Calculated properties

Experiment gives AuMg2 (Pnma) a volume of 19.01 Å³/atom (diffraction). At the r2SCAN meta-GGA level, AuMg2 in P4/mmm shows a volume per atom of 18.9 A^3/atom.
At the HSE06, with r2SCAN's spin-orbit correction level, GeO8Zr3 in I-42m shows a calculated bandgap of the photodiode absorber of 5.72 eV.
At the r2SCAN meta-GGA level, LaZrPd6 in P4/mmm shows a net spin moment of 0.00 μB/atom.
At the strained cells' levels (r2SCAN, without spin-orbit coupling) level, ordered Cd0.2Zn0.8Te in P3m1 shows a deformation potential Ξ of the conduction band of 6.5 eV.
According to r2SCAN meta-GGA, Ba2Ag3In2 in Cmcm has a formation energy of -0.36 eV/atom.
At the r2SCAN meta-GGA level, CScTa in R-3m shows a D_calc of 8.63 g/cm3, an energy relative to competing phases of -15 meV atom⁻¹ and a total density of states (TDOS) at EF of 0.37 per eV per atom.
According to HSE06 hybrid DFT, Al2SnTe in I-42d has a calculated min. direct gap of 1.72 eV.
At the r2SCAN meta-GGA level, Cu2S5Sr2Zr in C2/m shows a bulk modulus B of 63 GPa.
At the linear response in r2SCAN level, CaRu2Si2 in I4/mmm shows a total EPC strength of 0.16.
At the r2SCAN+DMFT at 600 K with no U on the anions level, IrO5V in C2/c (double counting: following, kelvin: 600, wavelength: 365) shows an Eg from paramagnetic DMFT optics of 0.0 eV, a R(365 nm) from DMFT of 26 %, a DMFT absorption coefficient at 365 nm of 42.0 per μm, a DMFT optical spectral weight below 0.5 eV relative to band theory of 100 %, a fraction of incident solar energy absorbed by the flat metal surface in DMFT of 66 % and a daylight transmittance of a 10 nm film of the metal from dynamical mean-field theory of 67 %.
At the r2SCAN+rVV10 level, BeHg2Te3 in Cmc2_1 shows a net spin moment of 0.00 μB/atom.
At the r2SCAN meta-GGA level, AlIr3Sc2 (131) in Cmmm shows a workfunction of 4.35 eV.